lanthanum yttrium oxide (space group P3m1), -2.4% biaxial strain in the (0001) plane; DFT (PBEsol); a: 3.688 Å; unit-cell edge length c: 6.080 Å; volumetric mass density: 6.393 g/cc; mean nearest-neighbour (NN) spacing: 2.293 Å; (0001) out-of-plane strain: 2.830 %
NaLiSbNbS6 (space group R3), +1.5% uniaxial strain along [0001]; HSE06@PBE; calculated direct band gap: 1.368 eV
SnPbGeSi (space group Pmm2), +1.5% biaxial strain in the (001) plane; DFT (PBEsol); maximum first-shell bond length around lead: 2.724 Å; (001) out-of-plane strain: -1.431 %
Ru11Rh (space group Pmm2); DFT (r2SCAN); cell volume per atom: 13.5 Å^3/atom
K2ClF (space group P4/mmm); PET-MAD-S 1.6 (machine-learned potential); enthalpy of formation: -2.50 eV/atom
VSnS4, atomically thin sheet; DFT-LDA; magnetization M: 0.02 μ_B/atom
ordered In0.5Al1.5O3 (space group R3); optB88-vdW; CBM effective mass: 0.36 m_e
anti-Ruddlesden-Popper Ca4Sb2O (space group I4/mmm); DFT (PBEsol); cell volume per atom: 24.9 Å^3/atom [lab value: volume 25.53 Å³/atom (diffraction)]
WMoS3Se (space group P3m1), at 1 GPa; DFT-LDA; cell volume per atom: 17.3 Å^3/atom
TiCr3Al2C2 (space group P3m1), +1.12% shear strain between [1-100] and [11-20]; DFT (PBEsol); mean nearest-neighbour (NN) spacing: 2.132 Å; distance from aluminum to the closest atom in its first coordination shell: 2.634 Å; maximum first-shell bond length around aluminum: 2.880 Å
ordered In0.5Ga1.5O3 (space group R3), -1.2% uniaxial strain along [0001]; PET-OMAD-S (machine-learned potential); elastic strain energy: 0.949 meV/atom; uniaxial stress (tension positive): -2.590 GPa
ordered Ge0.2Si0.8C (space group R3m); vdW-DF-cx; N(E) within ~0.2 eV of EF: 0.171 states/eV per atom
Ag2MgHgAs2S6 (space group P1), -1.5% uniaxial strain along [100]; DFT (r2SCAN); a: 6.456 Å; lattice parameter b: 6.583 Å; unit-cell edge length c: 7.795 Å; volumetric mass density: 4.897 g/cc; mean nearest-neighbour (NN) spacing: 2.345 Å; distance from sulfur to the closest atom in its first coordination shell: 2.239 Å
CoCrSbO6 (space group P42nm); DFT (r2SCAN); magnetization M: 0.22 μ_B/atom
Ca4NSbBr2 (space group I-4m2); DFT (PBEsol); enthalpy of formation: -1.35 eV/atom
TiWAl6 (space group C2/m); PET-OMat-S (machine-learned potential); frequency of the lowest Γ-point optical mode (negative values denote imaginary frequencies): 147.9 cm^-1